First-principles data

DFT (PBE) gives Ga5PAs4 in R3m (+1% biaxial strain in the (0001) plane) an energy relative to the unstrained structure of 1.913 meV atom⁻¹ and a mean in-plane stress σ∥ (positive = tensile) of 1.442 GPa.
DFT (PBE) predicts that zincblende AlP (+3.6% uniaxial strain along [110], other dimensions held) has a hole conductivity effective mass (directional harmonic mean) of 0.336 m_e, an energy relative to the unstrained structure of 12.35 meV atom⁻¹ and a σ_uniaxial (tensile > 0) of 5.132 GPa.
vdW-DF-cx gives InGa2Al2P5 in Imm2 (-2.4% biaxial strain in the (010) plane) a CBM effective mass of 0.31 m_e.
Tersoff (force field) predicts that ordered Si0.5Ge0.5 in P6_3/mmc (+1.2% uniaxial strain along [11-20]) (remark: without LO-TO splitting) has an ω_max(Γ) of 500 1/cm. As measured, Si0.5Ge0.5 (diamond-type random alloy, Fd-3m) has a highest zone-centre phonon of 490 cm⁻¹ (film, 300 K, Raman scattering).
DFT (PBE) predicts that As2Fe2LiZn in P4mm (remark: without LO-TO splitting) has an ω_max(Γ) of 397 1/cm.
DFT (r2SCAN) gives PtSe4Sn in P2/m (remark: doubtful) a near-Fermi-level density of states (DOS, window half-width ≈ 0.2 eV) of 0.053 states/eV per atom.
DFT (PBEsol) gives Hg2TeS in P4/mmm a near-Fermi-level density of states (DOS, window half-width ≈ 0.2 eV) of 0.476 states/eV per atom and a mean carrier speed at the Fermi energy of 6.513 10⁵ m/s.
DFT (LDA) gives alpha-Co in P6_3/mmc (+2.4% biaxial strain in the (0001) plane) a net magnetic moment μ of 1.54 μ_B/atom. As measured, unstrained Co (hcp, P63/mmc) has a saturation moment per atom of 1.7 μB.